Benchmark for Bi3Se4 (R-3m)

Lattice constant c. Measurements give 40.5 Å (rhombohedral, related to tetradymite, hexagonal axes, electron diffraction). Calculations give 37.76 Å with r2SCAN+D3(BJ), 37.72 Å with r2SCAN+rVV10 and 36.73 Å with PBE+D3(BJ).

Formation energy. In the lab it is -204.5 kJ/mol, or -0.3028 eV/atom (formation enthalpy, powder, 298 K, EMF of concentration cells). Calculations give -0.315 eV/atom with optB86b-vdW, -0.32 eV/atom with optB88-vdW, -0.313 eV/atom with vdW-DF-cx, -0.341 eV/atom with r2SCAN+D4, -0.327 eV/atom with PBE+D3, -0.314 eV/atom with rev-vdW-DF2, -0.3 eV/atom with LDA, -0.327 eV/atom with PBE+D3(BJ), -0.315 eV/atom with rVV10, -0.339 eV/atom with r2SCAN+D3(BJ), -0.342 eV/atom with r2SCAN+rVV10, -0.311 eV/atom with vdW-DF3-opt2 and -0.331 eV/atom with r2SCAN.

Volume. Experiment gives 29.67 Å³/atom (diffraction). Calculations give 28.31 Å³/atom with PBE+D3(BJ), 28.98 Å³/atom with optB86b-vdW, 27.43 Å³/atom with LDA, 30.24 Å³/atom with rVV10, 29.12 Å³/atom with rev-vdW-DF2, 29.08 Å³/atom with r2SCAN+rVV10, 30.2 Å³/atom with r2SCAN, 25.82 Å³/atom with GFN1-xTB (tight binding), 29.36 Å³/atom with r2SCAN+D4, 29.25 Å³/atom with PBE+D3, 28.87 Å³/atom with vdW-DF3-opt2, 28.33 Å³/atom with vdW-DF-cx, 29.08 Å³/atom with r2SCAN+D3(BJ) and 29.74 Å³/atom with optB88-vdW.